* Mg2Zn4SeTe5 (P3m1): PBEsol (remark: doubtful) mean high-frequency relative permittivity 7.704, lattice thermal conductivity (κxx + κyy + κzz)/3 at room temperature 4.749 W m⁻¹ K⁻¹, κph(300 K) perpendicular to the c axis 5.260 W m⁻¹ K⁻¹, κph ∥ c at room temperature 3.729 W m⁻¹ K⁻¹, isotropic average of the lattice thermal conductivity tensor at room temperature in the absence of isotopic disorder 4.880 W m⁻¹ K⁻¹, polarization-averaged long-wavelength refractive index 2.776
* Cu3V2O8 (copper vanadium oxide) (P-1): PBEsol+DMFT calculated E_gap 2.14 eV; vs measured: band gap = 2.18 eV (powder, diffuse reflectance)
* Nb2PdSi2 (niobium palladium silicide) (Immm), ε_[100] = -1.5%, uniaxial: r²SCAN a-axis lattice constant 3.713 Å, unit-cell edge length b 5.256 Å, c 7.755 Å, ρ 7.646 g/cm^3, average nearest-neighbor distance ⟨dNN⟩ 2.475 Å, shortest Nb nearest-neighbour distance 2.679 Å
* Sr2HfSnO6 (C2/m): PBEsol εs 23.7
* RbLaF4 (P4/mmm): MS2 (remark: doubtful) electron effective mass 0.72 m0
* Ge4Si2Ti3 (C222): LDA (remark: doubtful: it includes the strain energy of another functional's geometry) E_form -0.53 eV/atom
* chalcopyrite ZnGeAs2 (I-42d): PBEsol lowest ω_opt(Γ) (< 0 if imaginary) 66.44 cm⁻¹, lattice thermal conductivity (κxx + κyy + κzz)/3 at room temperature 17.43 W m⁻¹ K⁻¹, κph(300 K) perpendicular to the c axis 16.98 W m⁻¹ K⁻¹, κph ∥ c at room temperature 18.34 W m⁻¹ K⁻¹, isotropic average of the lattice thermal conductivity tensor at room temperature in the absence of isotopic disorder 17.89 W m⁻¹ K⁻¹; vs measured: thermal conductivity = 0.11 W/(cm K) (300 K), thermal conductivity = 11 W/(m K) (300 K)
* Cr-Ru compound Cr3Ru (Immm): PBEsol bulk modulus B 293 GPa
* PdNiGe (palladium nickel germanide) (P4/nmm): PBEsol ρ0λ along c 32.07 10⁻¹⁶ Ω m²
* CsCuK4O2S (P4/mmm): MACE-MPA-0 (machine-learned potential) (remark: without LO-TO splitting) maximum zone-center phonon frequency (no LO-TO splitting) 619 cm⁻¹
* Al4AsP2Sb (Amm2), under biaxial strain of +1.5% in the (001) plane, other dimensions fixed: LDA elastic strain energy 5.186 meV per atom, ⟨σ∥⟩ (tension positive) 2.405 GPa
* AgRbBi2S4 (silver rubidium bismuth sulfide) (C2): HSE06 ρ 4.822 g/cm^3, average nearest-neighbor distance ⟨dNN⟩ 2.588 Å, a-axis lattice constant 8.373 Å, unit-cell edge length b 10.03 Å, c 7.089 Å, conventional unit cell angle β 121.2 °